Computed values

monoclinic Ca<sub>3</sub>Pd<sub>4</sub>Sn<sub>2</sub> (010) surface (C2/m, no. 12), 4.5 Å thin film; PBEsol; WF: 2.75 eV
orthorhombic Sr<sub>2</sub>SiS<sub>4</sub> (Ama2, no. 40); MS-PBEl; calculated largest gap near E<sub>F</sub>: 3.931 eV; calculated energy gap between occupied and unoccupied states: 3.931 eV [observed: Sr2SiS4 (P21/m): optical gap = 4.35 eV (roughly, the onset of absorption, at an unstated temperature, by diffuse reflectance, on a powder)]
TiTa5Pt2 (P-4m2), neutral Ta-on-Ti antisite, 32-atom cell; r2SCAN; DOS within ~0.4 eV of E<sub>F</sub>: 0.826 states/eV per atom
In2AsSb (P4/nmm), (100) surface, 5.7 Å film; r2SCAN; WF: 4.45 eV
cubic MgPt<sub>6</sub>Pd (Fm-3m, no. 225), neutral V<sub>Pd</sub> defect, 32-atom host supercell; r2SCAN; DOS within ~0.4 eV of E<sub>F</sub>: 0.930 states/eV per atom
rhombohedral Na<sub>3</sub>LaCl<sub>6</sub> (11-20) surface (R-3, no. 148), 10.5 Å thin film; HISS; VBM depth below vacuum: 8.43 eV
Ti2MoAlC2 (P63mc), neutral Al-on-Ti antisite (3-fold site), 48-atom cell, from the pure elements; r2SCAN; defect formation enthalpy ΔH<sub>f</sub>: 1.91 eV
rhombohedral Ba<sub>2</sub>RhNi (11-20) surface (R3m, no. 160), 8.5 Å thin film; r2SCAN; mean distance to the closest neighbouring atom: 2.704 angstrom; vertical distance between the film's topmost and bottommost nuclei: 6.723 angstrom; smallest interatomic separation: 2.347 angstrom
tetragonal PtZn<sub>8</sub> (I4/mmm, no. 139); r2SCAN; heat of formation: -0.15 eV/atom
tetragonal LaSc<sub>2</sub>Ni (110) surface (P4/mmm, no. 123), 9.2 Å thin film; r2SCAN; DOS within ~0.2 eV of E<sub>F</sub>: 1.003 states/eV per atom
monoclinic Ag<sub>2</sub>Zn<sub>2</sub>TeO<sub>6</sub> (C2/m, no. 12); r2SCAN; a-axis length: 5.338 angstrom; unit-cell parameter b: 9.190 angstrom; c-axis lattice parameter: 6.298 angstrom; theoretical density: 6.173 g/cm^3; mean distance to the closest neighbouring atom: 1.995 angstrom; β angle of the conventional unit cell: 96.84 degrees
orthorhombic CaNi<sub>2</sub>O<sub>5</sub> (Cmcm, no. 63), Cu<sub>Ni</sub> defect, with 25% copper; LDA (remark: not the ground state); DOS within ~0.4 eV of E<sub>F</sub>: 0.590 states/eV per atom; spin polarisation of the electronic states near the Fermi level: -23.40 %; largest atomic spin magnetic moment: 0.745 μ_B
tetragonal Zr<sub>6</sub>C<sub>2</sub>N (101) surface (P4<sub>2</sub>/mnm, no. 136), 9.5 Å thin film; r2SCAN; WF: 3.16 eV
hexagonal Mg<sub>3</sub>Ir<sub>2</sub>CuIn<sub>3</sub> (10-10) surface (P-62m, no. 189), 6.6 Å thin film; HSE06; DOS within ~0.2 eV of E<sub>F</sub>: 0.305 states/eV per atom
tetragonal LaPt<sub>2</sub>SnP (110) surface (P4/nmm, no. 129), 8.9 Å thin film; HSE06 (remark: doubtful: it includes the strain energy of another functional's geometry); γ<sub>surf</sub>: 0.98 J/m^2
rhombohedral ordered Ga<sub>0.375</sub>Al<sub>0.625</sub>P<sub>0.875</sub>As<sub>0.125</sub> (R3m, no. 160), neutral V<sub>P</sub> defect (site 3 of 7), 48-site supercell, all Δμ = 0 relative to the elemental phases; r2SCAN+D4 (remark: doubtful: it includes the strain energy of another functional's geometry); defect formation enthalpy ΔH<sub>f</sub>: 4.14 eV
alpha-Sn (311) surface, H-terminated 9.9 Å slab; r2SCAN+rVV10; VBM depth below vacuum: 4.92 eV
tetragonal Co<sub>2</sub>AlSi (P4/mmm, no. 123); PBEsol (remark: without LO-TO splitting); highest Γ-point phonon frequency: 404 cm^-1
cubic UIr<sub>2</sub> (Fd-3m, no. 227), Zr<sub>U</sub> defect, on 1 of 8 sublattice sites; SevenNet-0 (machine-learned potential); ΔE<sub>sub</sub>: -0.59 eV
rhombohedral Fe<sub>3</sub>GaAl (R-3m, no. 166); rVV10; DOS within ~0.4 eV of E<sub>F</sub>: 0.757 states/eV per atom; spin polarisation of the electronic states near the Fermi level: -14.91 %; largest atomic spin magnetic moment: 1.775 μ_B
monoclinic Ta<sub>4</sub>Nb<sub>2</sub>C<sub>5</sub> (C2/m, no. 12); PBEsol; Θ<sub>D</sub> (elastic): 558.7 K
monoclinic Ca<sub>2</sub>MnBr<sub>6</sub> (C2/m, no. 12); r2SCAN+rVV10; heat of formation: -2.14 eV/atom
hexagonal LaNi<sub>2</sub>Al<sub>3</sub> (P6/mmm, no. 191), neutral V<sub>Ni</sub> defect, 54-atom host supercell; r2SCAN+rVV10; DOS within ~0.4 eV of E<sub>F</sub>: 0.609 states/eV per atom
trigonal NaTl<sub>2</sub>CrCl<sub>6</sub> (P-3m1, no. 164); HSE06; a-axis length: 7.109 angstrom; c-axis lattice parameter: 6.822 angstrom; theoretical density: 3.873 g/cm^3; mean distance to the closest neighbouring atom: 2.573 angstrom; smallest interatomic separation: 2.359 angstrom
tetragonal LaInOSe<sub>2</sub> (P4/nmm, no. 129); HSEsol; calculated E<sub>gap</sub>: 1.81 eV
orthorhombic Mg<sub>2</sub>GeO<sub>4</sub> (010) surface (Pbam, no. 55), 13.5 Å thin film; HISS; calculated E<sub>gap</sub>: 6.16 eV [observed: Mg2GeO4 (spinel, Fd-3m): optical gap = 5.1 eV (film, spectroscopic ellipsometry)]
CrB-type HfAl (Cmcm); PBEsol; DOS within ~0.2 eV of E<sub>F</sub>: 0.586 states/eV per atom; ⟨v<sub>F</sub>⟩: 4.623 10⁵ m/s
Zr2VN2 (C2/m), (110) surface, 4.1 Å film; r2SCAN; γ<sub>surf</sub>: 2.51 J/m^2
monoclinic CaGa<sub>4</sub>O<sub>7</sub> (C2/c, no. 15), Mo<sub>Ga</sub> defect (site 2 of 2), on 1 of 16 sublattice sites; r2SCAN+rVV10 (remark: doubtful: differences from other cells or methods may come from unequal k-meshes, smearings or other settings); largest atomic spin magnetic moment: 0.648 μ_B
tetragonal CaIrAl<sub>3</sub>Ga<sub>3</sub> (P4mm, no. 99); r2SCAN; heat of formation: -0.49 eV/atom
Ca4GeSe5 (I4), Li substituting for Ge, 1 in 4; HSE06; calculated largest gap near E<sub>F</sub>: 2.489 eV; calculated energy gap between occupied and unoccupied states: 0.000 eV
Ta3Nb2VC6 (C2/m); r2SCAN; a-axis length: 5.421 angstrom; unit-cell parameter b: 9.397 angstrom; c-axis lattice parameter: 5.423 angstrom